Compound, Space group, System, Theory, Remark, Result, experiment
NiHf(101) surface, Pnma, ISPIN = 1, r²SCAN, -, WF 3.22 eV, -
Hf2C, P-3m1, -, r²SCAN, -, ρ 12.41 g/cm^3; energy relative to the most stable decomposition products 47 meV per atom; atomisation energy per atom 7.51 eV per atom; density of states at the Fermi energy 0.57 per eV per atom, -
β-diarsenic tritelluride, -, -, r²SCAN+D4, -, bulk modulus B0 31 GPa, "bulk modulus = 37 GPa (295 K, synchrotron powder XRD in a diamond anvil cell)"
Na2SrTeI2, Ibam, -, r²SCAN+rVV10, -, effective mass of electrons 0.77 mₑ, -
Al4TaTiNa2, P4/mmm, face: (0 0 1), r²SCAN, -, weighted surface energy γ̄ (Wulff shape) 0.76 J m-2; largest {hkl} Wulff area fraction 44 %; flatness of the minimum-surface-energy crystal shape 2.1; elongation of the equilibrium morphology 1; sphericity of the Wulff shape 0.85; formation energy ΔEf for a 5 nm crystallite 0.066 eV per atom, -
Zr10Hf5YLiO30, P1, -, r²SCAN, -, shear modulus 83 GPa; modulus of elasticity 216 GPa, -
CaCu2Si2, I4/mmm, -, r²SCAN, -, ΔHf -0.43 eV per atom, -
GaInSc4, P-6m2, -, r²SCAN, -, bulk modulus B0 74 GPa, -
Al2Pb2S3, P-3m1, -, r²SCAN, -, net spin moment 0.00 Bohr magnetons per atom, -
PtNiTa, Pmmn, -, r²SCAN, -, volume per atom 14.5 Å³/atom, -
La2Be31Si2, P-3, -, r²SCAN, -, ρ 2.89 g/cm^3; atomisation energy per atom 3.94 eV per atom; density of states at the Fermi energy 0.155 per eV per atom, -
InCl, Cmcm, "ion: Cl, by: vacancy, directions: 3", "r²SCAN (on a learned potential's structures, which DFT didn't relax again where its forces were small, with any size correction from that potential's own relaxations)", here with no correction for the supercell's size, migration barrier Em for 3D Cl diffusion by the vacancy mechanism 0.69 eV, -
Sc6Co2Ga, Immm, -, r²SCAN, -, volume per atom 19.4 Å³/atom, -
Cs5Rb10Cu15SbO40As9, Cm, -, r²SCAN, -, shear modulus 13 GPa, -
GaTc2V(211) surface, Fm-3m, -, r²SCAN+rVV10, -, WF 4.44 eV, -
CuTb8Ag8Rb15Cl48, R3m, -, r²SCAN+rVV10, -, volume per atom 29.6 Å³/atom, -
AlFe3Ti3Sb3(110) surface, Imm2, ISPIN = 1, r²SCAN, -, surface energy γ 1.57 J m-2, -
Hf3Sc5O9N3, R-3, -, HSE, -, volume per atom 12.2 Å³/atom, -
W8Sb16O47Se, P1, -, r²SCANh, -, ρ 6.71 g/cm^3, -
Pt2CsSi2(001) surface, I4/mmm, -, r²SCAN, -, surface energy γ 0.32 J m-2, -
Sn8Cu2ZrHfSb4, I4/mmm, -, r²SCAN, -, net spin moment 0.00 Bohr magnetons per atom, -
Cu2SrSi2(101) surface, I4/mmm, -, GGA-PBEsol, -, WF 2.46 eV, -
Th3Y2N6, C2/m, -, r²SCAN, -, shear modulus 60 GPa; modulus of elasticity 155 GPa, -
FeMgLaSrO6, P21/m, -, r²SCAN+rVV10, -, maximum on-site magnetic moment 2.31 μ_B; saturation magnetic polarisation Js 0.00 T; energy by which FM order is favored over the best competing order -18 meV per magnetic atom, -
Ag3V6C4, P-31m, -, r²SCAN, -, ΔHf -0.41 eV per atom, -
IrLa31O48, R-3, -, "the study of doping limits (r²SCAN, against HSE06's band edges)", -, n-type doping limit below the conduction band minimum 2.41 eV, -
AlNaGe2P4, I-4, -, G₀W₀@r²SCAN (with r²SCAN's spin-orbit coupling added), -, calculated smallest direct gap from G0W0 with spin-orbit coupling 1.72 eV; lowest direct bandgap relative to the fundamental bandgap (one-shot GW with spin-orbit interaction) 0.05 eV, -
Al3InP4, I-42m, -, r²SCAN, -, ρ 3.06 g/cm^3; energy relative to the most stable decomposition products 4 meV per atom; atomisation energy per atom 3.99 eV per atom, -
FeO, P-1, -, r²SCAN+U+rVV10, -, net spin moment 0.00 Bohr magnetons per atom, -
AgLiF6(01-12) surface, R-3, atoms: as cut, r²SCAN+rVV10, -, VBM depth below vacuum (semi-local functional) 10.21 eV; depth of the conduction band minimum below the vacuum level in semilocal DFT 8.43 eV, -
AgNdCl4, I41/a, -, r²SCAN+rVV10, -, ΔHf -2.03 eV per atom, -
ZrSc7N8, Fm-3m, -, r²SCAN, -, bulk modulus B0 221 GPa, -